According to PBEsol, SnCuPF in P4/mmm has an elastic stiffness constant C33 of 323.7 GPa, an elastic stiffness constant C44 of 20.26 GPa and a Poisson's ratio from the Hill-averaged bulk and shear moduli of 0.294.

At the PBE level, ordered InP0.8As0.2 in I-4m2 shows an elastic stiffness constant C33 of 83.20 GPa, an elastic stiffness constant C44 of 39.29 GPa, a Poisson's ratio from the Hill-averaged bulk and shear moduli of 0.277, a H_V (empirical estimate) of 4.521 GPa, a speed of sound (longitudinal, polycrystalline) of 4.520 km s⁻¹ and a transverse acoustic velocity v_T in polycrystalline form of 2.512 km s⁻¹.

At the PBEsol level, TiNbRu4Al2 in R-3m shows an elastic stiffness constant C33 of 384.5 GPa and an elastic stiffness constant C44 of 109.7 GPa.

At the PBEsol level, TiNbCN in P-6m2 shows an elastic stiffness constant C33 of 629.0 GPa, an elastic stiffness constant C44 of 137.7 GPa and a Poisson's ratio from the Hill-averaged bulk and shear moduli of 0.341. As measured, TiNbCN (alloy, Fm-3m) has a Poisson's ratio of 0.22 (sound velocity).

At the PBEsol level, MgCd2ZnTe4 in I-4 shows an elastic stiffness constant C33 of 54.99 GPa, an elastic stiffness constant C44 of 20.60 GPa, a Poisson's ratio from the Hill-averaged bulk and shear moduli of 0.338, a speed of sound (longitudinal, polycrystalline) of 3.421 km s⁻¹, a transverse acoustic velocity v_T in polycrystalline form of 1.692 km s⁻¹ and a Debye characteristic temperature from elastic data of 177.6 K.

According to PBEsol, ordered Hf0.2Zr0.8 in P-6m2 has an elastic stiffness constant C33 of 190.5 GPa, an elastic stiffness constant C44 of 31.90 GPa and a Poisson's ratio from the Hill-averaged bulk and shear moduli of 0.323.

At the PBE level, La4BiSb in I4mm shows an elastic stiffness constant C33 of 100.7 GPa and an elastic stiffness constant C44 of 23.48 GPa.

According to LDA, GeSb2Se2Te2 in R3m has an elastic stiffness constant C33 of 55.00 GPa, an elastic stiffness constant C44 of 35.59 GPa and a Poisson's ratio from the Hill-averaged bulk and shear moduli of 0.240.

According to PBEsol, Y3Si2I in P-3m1 has an elastic stiffness constant C33 of 76.82 GPa and an elastic stiffness constant C44 of 39.67 GPa.

According to PBE, Ta2VC3 in P-3m1 has an elastic stiffness constant C33 of 527.9 GPa and an elastic stiffness constant C44 of 234.4 GPa.

At the LDA level, NbSiC2 in P6_3mc shows an elastic stiffness constant C33 of 350.0 GPa, an elastic stiffness constant C44 of 64.08 GPa, a Poisson's ratio from the Hill-averaged bulk and shear moduli of 0.304, a speed of sound (longitudinal, polycrystalline) of 8.199 km s⁻¹, a transverse acoustic velocity v_T in polycrystalline form of 4.348 km s⁻¹ and a Debye characteristic temperature from elastic data of 632.9 K.

At the PBEsol level, In3Ga2P2As3 in R3m shows an elastic stiffness constant C33 of 126.7 GPa, an elastic stiffness constant C44 of 29.55 GPa, a Poisson's ratio from the Hill-averaged bulk and shear moduli of 0.285 and a H_V (empirical estimate) of 4.825 GPa.

According to PBE, Sc2InAl3N6 in P3m1 has an elastic stiffness constant C33 of 237.2 GPa, an elastic stiffness constant C44 of 50.89 GPa, a highest zone-center phonon frequency of the computed cell of 773.7 cm⁻¹ and an energy relative to the composition-weighted average of InAlN2 and ScAlN2 in their P3m1 forms of 12.74 meV atom⁻¹.

At the PBEsol level, TaW2Mo2C5 in P3m1 shows an elastic stiffness constant C33 of 897.1 GPa, an elastic stiffness constant C44 of 247.4 GPa and a Poisson's ratio from the Hill-averaged bulk and shear moduli of 0.234.

According to rev-vdW-DF2, ordered Sn0.4Si0.1Ge0.5 in R3m has an elastic stiffness constant C33 of 91.44 GPa, an elastic stiffness constant C44 of 25.28 GPa, a Poisson's ratio from the Hill-averaged bulk and shear moduli of 0.250 and a H_V (empirical estimate) of 4.059 GPa.

At the LDA level, SnGe7Si4 in P3m1 shows an elastic stiffness constant C33 of 167.4 GPa, an elastic stiffness constant C44 of 38.45 GPa, a Poisson's ratio from the Hill-averaged bulk and shear moduli of 0.239 and a H_V (empirical estimate) of 6.980 GPa.

According to PBEsol, Sn2GeSeTe2 in P3m1 has an elastic stiffness constant C33 of 53.68 GPa, an elastic stiffness constant C44 of 38.32 GPa, a Poisson's ratio from the Hill-averaged bulk and shear moduli of 0.233, a speed of sound (longitudinal, polycrystalline) of 3.544 km s⁻¹, a transverse acoustic velocity v_T in polycrystalline form of 2.091 km s⁻¹ and a Debye characteristic temperature from elastic data of 227.4 K.

At the PBE level, RuNi2Si6 in I4/mmm shows an elastic stiffness constant C33 of 197.1 GPa, an elastic stiffness constant C44 of 73.10 GPa, a Poisson's ratio from the Hill-averaged bulk and shear moduli of 0.363, a speed of sound (longitudinal, polycrystalline) of 6.487 km s⁻¹, a transverse acoustic velocity v_T in polycrystalline form of 3.006 km s⁻¹ and a Debye characteristic temperature from elastic data of 418.5 K.

At the PBEsol level, InGa2Bi3 in P3m1 shows an elastic stiffness constant C33 of 72.47 GPa and an elastic stiffness constant C44 of 15.91 GPa.

According to PBEsol, HfZrN2 in P-6m2 has an elastic stiffness constant C33 of 562.4 GPa, an elastic stiffness constant C44 of 130.3 GPa, a Poisson's ratio from the Hill-averaged bulk and shear moduli of 0.248, a speed of sound (longitudinal, polycrystalline) of 6.814 km s⁻¹, a transverse acoustic velocity v_T in polycrystalline form of 3.945 km s⁻¹ and a Debye characteristic temperature from elastic data of 576.2 K.

According to PBEsol, Ta2Mo2CN in I-4m2 has an elastic stiffness constant C33 of 434.1 GPa, an elastic stiffness constant C44 of 137.2 GPa, a Poisson's ratio from the Hill-averaged bulk and shear moduli of 0.264, a speed of sound (longitudinal, polycrystalline) of 6.225 km s⁻¹, a transverse acoustic velocity v_T in polycrystalline form of 3.525 km s⁻¹ and a Debye characteristic temperature from elastic data of 502.1 K.

According to PBEsol, Ca4In4Sb3As in R3m has an elastic stiffness constant C33 of 73.44 GPa, an elastic stiffness constant C44 of 28.87 GPa, a highest zone-center phonon frequency of the computed cell of 213.8 cm⁻¹, an energy relative to the composition-weighted average of CaInSb and CaInAs in their R3m forms of 4.382 meV atom⁻¹, a Poisson's ratio from the Hill-averaged bulk and shear moduli of 0.248 and a speed of sound (longitudinal, polycrystalline) of 3.819 km s⁻¹.

At the PBEsol level, ordered InP0.5Sb0.5 in P3m1 shows an elastic stiffness constant C33 of 106.3 GPa and an elastic stiffness constant C44 of 19.32 GPa.

At the PBEsol level, BVS4 in I-4 shows an elastic stiffness constant C33 of 66.75 GPa, an elastic stiffness constant C44 of 9.06 GPa, a Poisson's ratio from the Hill-averaged bulk and shear moduli of 0.291, a speed of sound (longitudinal, polycrystalline) of 3.787 km s⁻¹, a transverse acoustic velocity v_T in polycrystalline form of 2.057 km s⁻¹ and a Debye characteristic temperature from elastic data of 254.7 K.

According to PBEsol, ScInO3 in R3c has an elastic stiffness constant C33 of 232.7 GPa and an elastic stiffness constant C44 of 72.23 GPa.

According to PBEsol, TiNiSi4 in P4/mmm has an elastic stiffness constant C33 of 270.1 GPa, an elastic stiffness constant C44 of 123.2 GPa, a Poisson's ratio from the Hill-averaged bulk and shear moduli of 0.226, a speed of sound (longitudinal, polycrystalline) of 8.198 km s⁻¹, a transverse acoustic velocity v_T in polycrystalline form of 4.875 km s⁻¹ and a Debye characteristic temperature from elastic data of 660.1 K.

According to PBE, Cd3Hg2ZnTe6 in P3m1 has an elastic stiffness constant C33 of 62.94 GPa and an elastic stiffness constant C44 of 8.84 GPa.

At the PBE level, ordered Ta0.5Nb0.5P in P-6m2 shows an elastic stiffness constant C33 of 407.3 GPa, an elastic stiffness constant C44 of 192.0 GPa, a Poisson's ratio from the Hill-averaged bulk and shear moduli of 0.243, a speed of sound (longitudinal, polycrystalline) of 6.375 km s⁻¹, a transverse acoustic velocity v_T in polycrystalline form of 3.715 km s⁻¹ and a Debye characteristic temperature from elastic data of 487.1 K.

At the PBE level, MoSiC2 in P63mc shows an elastic stiffness constant C33 of 422.8 GPa, an elastic stiffness constant C44 of 54.81 GPa, a Poisson's ratio from the Hill-averaged bulk and shear moduli of 0.322, a speed of sound (longitudinal, polycrystalline) of 7.851 km s⁻¹, a transverse acoustic velocity v_T in polycrystalline form of 4.025 km s⁻¹ and a Debye characteristic temperature from elastic data of 590.5 K.

According to GFN1-xTB (tight binding), Ge7Si5 in P3m1 has an elastic stiffness constant C33 of 144.7 GPa, an elastic stiffness constant C44 of 28.87 GPa, a Poisson's ratio from the Hill-averaged bulk and shear moduli of 0.291 and a H_V (empirical estimate) of 5.472 GPa.

At the r2SCAN+D4 level, ordered AlTe0.5Se0.5 in P-6m2 shows an elastic stiffness constant C33 of 27.72 GPa, an elastic stiffness constant C44 of 6.79 GPa and a highest zone-center phonon frequency of the computed cell of 452.7 cm⁻¹.

According to PBEsol, Hf2TiC3 in P-3m1 has an elastic stiffness constant C33 of 476.9 GPa, an elastic stiffness constant C44 of 197.7 GPa, a Poisson's ratio from the Hill-averaged bulk and shear moduli of 0.208, a speed of sound (longitudinal, polycrystalline) of 6.891 km s⁻¹, a transverse acoustic velocity v_T in polycrystalline form of 4.183 km s⁻¹ and a Debye characteristic temperature from elastic data of 608.9 K.